CaGaN (P4/nmm) | hybrid DFT (HSE06) | computed bandgap energy: 0.00 eV
ZnGa2SeS3 (Cm) | hybrid DFT (HSE06) | E_form: -0.84 eV/atom
TiMo2AlC2 (P63/mmc) | DFT-LDA (remark: doubtful: it includes the strain energy of another functional's geometry) | E_form: -0.54 eV/atom
NbRh3In2 (P4/mmm) | DFT (r2SCAN) | E_form: -0.49 eV/atom
ordered AlAs0.875Sb0.125 (P-4m2) | DFT (r2SCAN) (remark: without LO-TO splitting) | highest optical phonon frequency at Γ: 394 cm⁻¹
Li4AgI5 (R3m) | DFT-LDA | V/N: 30.6 Å³ per atom
NaAgGa2S4 (I-4) | DFT (r2SCAN) | E_form: -0.89 eV/atom
CuSnO3 (Pnma) | TASK | magnetization M: 0.20 μB/atom
SrPbC4N4S4 (C2), on the lattice of BaPbC4N4S4 | hybrid DFT (HSE06) (remark: without LO-TO splitting) | highest optical phonon frequency at Γ: 2174 cm⁻¹
CdLu2SiO6 (R-3) | SevenNet-l3i5 (machine-learned potential) | V/N: 11.9 Å³ per atom
SrBaAgBi (F-43m) | DFT (PBEsol) | E_form: -0.64 eV/atom
IrNiIn4 (P4/mmm), using the IrNiSn4 cell parameters | DFT (PBEsol) (remark: without LO-TO splitting) | highest optical phonon frequency at Γ: 176 cm⁻¹
Y3ScCu4Si4 (C2/m) | PET-OMat-S (machine-learned potential) | bulk modulus B: 94 GPa
CdZn3Se2Te2 (Cm) | DFT (r2SCAN) | hole eff. mass (directional harmonic avg.): 0.286 m_0
Z-phase NbCrN, ε_[001] = +2%, uniaxial | DFT (r2SCAN) | V/N: 11.3 Å³ per atom; vs measured: unstrained NbCrN (P4/nmm): volume 11.36 Å³/atom (diffraction)
PNSe (P3_2) | AM05 (remark: doubtful) | hole eff. mass (directional harmonic avg.): 0.864 m_0